Calculated properties

LDA predicts that the Co₂NbScSb₂(11-20) surface (space group R3m, no. 160) (8.3 Å slab) has a conduction band minimum below the vacuum level of 4.31 eV.

PBEsol predicts that the (100) surface of CrTaO4 (space group Cmmm) (12.9 Å film) has a computed energy band gap of 0.00 eV. When bulk CrTaO4 (alloy, P42/mnm) is measured, the band gap is 2.82 eV (UV-vis diffuse reflectance).

PBE gives Al₂PtCo (space group P4/mmm, no. 123) a V/N of 13.2 Å³/atom.

SevenNet-l3i5 (machine-learned potential) predicts that lanthanum aluminum oxide (LaAlO₃) (space group I4/mcm, no. 140) has an E_f of -3.31 eV per atom. Experiment gives LaAlO3 (perovskite, R-3c) a formation enthalpy of -1801.6 kJ/mol, or -3.7345 eV/atom (298 K).

PBE predicts that GaSb (space group I-4m2) has a lattice parameter a of 5.547 Å and a lattice parameter c of 3.138 Å.

vdW-DF-cx gives Sc substituting for Ta (site 3 of 3) in ZrTa5C6 (space group P-3m1) (20% Sc) an average DOS within approximately ±0.4 eV of the Fermi level of 0.268 states/eV per atom.

PBEsol predicts that a neutral Cd self-interstitial in ordered CdS₀.₅Se₀.₅ (space group P3m1, no. 156) (36-site supercell) has a maximum change in position of a host atom of 0.160 Å.

PBEsol gives the (10-10) surface of PtCrSb2 (space group P-3m1) (7.1 Å film) an average nearest-neighbor distance ⟨dNN⟩ of 2.681 Å, a film thickness (nucleus to nucleus) of 5.770 Å and a shortest interatomic contact of 2.662 Å.